First-principles data

zinc selenide (ZnSe), (110)-oriented slab, approximately 12 Å thick, with Te on the outermost Se sites; GLLB-SC; theoretical smallest direct gap 2.426 eV
Sc₃AlN₄(112̄0) surface (R3̄m), d_slab = 4.7 Å; PW91; ionization potential 3.21 eV
rhombohedral bismuth; DFT-LDA; volume 34.0 Å³ per atom [observed: volume 35.07 Å³/atom (78 K, diffraction)]
Na₈CdSb₃ (P6̄), dopants far apart; DFT (PBEsol) (remark: doubtful); interaction energy of the pair (negative for attraction) 0.102 eV
AgCdSb (F-43m), (110) surface, 11.6 Å film; DFT (PBEsol); surface energy 0.64 J/m²
Cd₂SSe (P3m1), v(Se)⁰ defect, supercell of 36 atoms; hybrid DFT (HSE06); theoretical widest gap near the Fermi level 2.400 eV; theoretical gap between filled and empty levels 2.400 eV
HfNi, (010)-oriented slab, approximately 15 Å thick, with Ti on the outermost Hf sites; DFT (PBE); work function 4.01 eV
GeBi₂Te₄ (R3m), As(Te) defect (next to 6 Bi), 6.25% As-doped; DFT-LDA; theoretical widest gap near the Fermi level 0.233 eV; theoretical gap between filled and empty levels 0.000 eV [observed: undoped GeBi2Te4 (R-3m): band gap 0.2 eV]
In₂Ga₅As₇ (P1), v(In)⁰ defect (site 2 of 2), supercell of 28 atoms; DFT (r2SCAN) (remark: doubtful); net spin moment of the cell 0.186 μB; largest spin moment on one atom 0.018 μB
BiSbTe3 (R3m), sheet, 3 layers; r2SCAN+D3(BJ) (remark: doubtful); electron affinity 4.40 eV
zincblende zinc telluride, v(Te)⁰ defect, supercell of 32 atoms; PBEsol+D3(BJ); theoretical widest gap near the Fermi level 1.332 eV; theoretical gap between filled and empty levels 1.332 eV [observed: undoped ZnTe (cubic, F-43m): band gap 2.26 eV (300 K)]
Zr4NbN5 (C2/m); PET-OMat-S (machine-learned potential); shear modulus (Hill average) 121.9 GPa; Young's modulus (Hill average) 314.1 GPa; Poisson's ratio (Hill average) 0.288
HfZrGe2O8 (I-4); PBE0@PBE; theoretical band gap 6.64 eV
CdHgS2 (Pmn21), (100) surface, 6.3 Å film; PET-MAD-S 1.6+D3(BJ) (machine-learned potential); surface energy 0.46 J/m²
Co2AgPd (P2/m); DFT (PBEsol); volume 13.2 Å³ per atom
GeSnC₂ (R3m); WC; density of states within about 0.2 eV of the Fermi level 0.061 states/eV per atom
In₄P₃N (P4̄3m); DFT (PBE); volume 23.5 Å³ per atom
Ca3Sr (Pm-3m), neutral C interstitial, 32-atom cell; DFT (r2SCAN); density of states within about 0.4 eV of the Fermi level 1.053 states/eV per atom
thortveitite-type Cd2As2O7 (C2/m); HSE06@PBE; theoretical widest gap near the Fermi level 3.216 eV; theoretical gap between filled and empty levels 3.216 eV
LuScSi₂O₇ (C2); DFT (PBEsol); formation energy -3.29 eV per atom
zinc-blende SiGe (F-43m), (110) surface, 3.9 Å film, hydrogen-capped; HSE06@PBE; theoretical band gap 2.86 eV [observed: Si0.5Ge0.5 (alloy, amorphous): optical gap 1.43 eV (film, hydrogenated a-Si,Ge:H, about 50 at.% Ge, magnetron sputtered, Tauc plot)]
zincblende magnesium selenide; DFT (PBE); lattice constant a 5.992 Å; density 3.188 g/cm³; mean distance to the nearest neighbour 2.595 Å; mean distance from Mg to its 4 nearest neighbours 2.595 Å [observed: MgSe (phase not stated): density 4.21 g/cm³]
InGaAsSb (Pm); DFT (PBEsol); volume 28.4 Å³ per atom
rocksalt rubidium fluoride(001) surface, d_slab = 11.2 Å; HSE06@PBE; ionization potential 7.44 eV
CdZn₃S₃Se (R3m); DFT (PBEsol); volume 21.3 Å³ per atom
AlGa3As4 (Cm), (010) surface, 4.0 Å film; DFT-LDA; theoretical smallest direct gap 1.787 eV [observed: Ga0.75Al0.25As (alloy, F-43m): band gap 1.81 eV (film, 300 K, direct, reflectivity)]
GeSi₉ (I4̄m2), v(Ge)⁰ defect, supercell of 50 atoms; SCAN; theoretical gap between filled and empty levels 0.089 eV
WMoC (P21212), (001) surface, 12.0 Å film; DFT (r2SCAN); density of states within about 0.2 eV of the Fermi level 0.538 states/eV per atom
TaNbCN (Pm); RPBE; density of states within about 0.4 eV of the Fermi level 0.400 states/eV per atom
ZrTiN2 (Cmmm), neutral Ti vacancy (site 2 of 2), 32-atom cell; DFT (PBEsol); density of states within about 0.4 eV of the Fermi level 0.343 states/eV per atom
beta-InSe (P63/mmc), sheet, 2 layers; PBE+D3(BJ); mean distance to the nearest neighbour 2.662 Å; height between the outermost atoms 13.77 Å; mean spacing of the layers 8.386 Å
B2 AlRu (Pm-3m), (110) surface, 6.4 Å film; DFT (PBEsol) (remark: doubtful: it includes the strain energy of another functional's geometry); surface energy 2.53 J/m²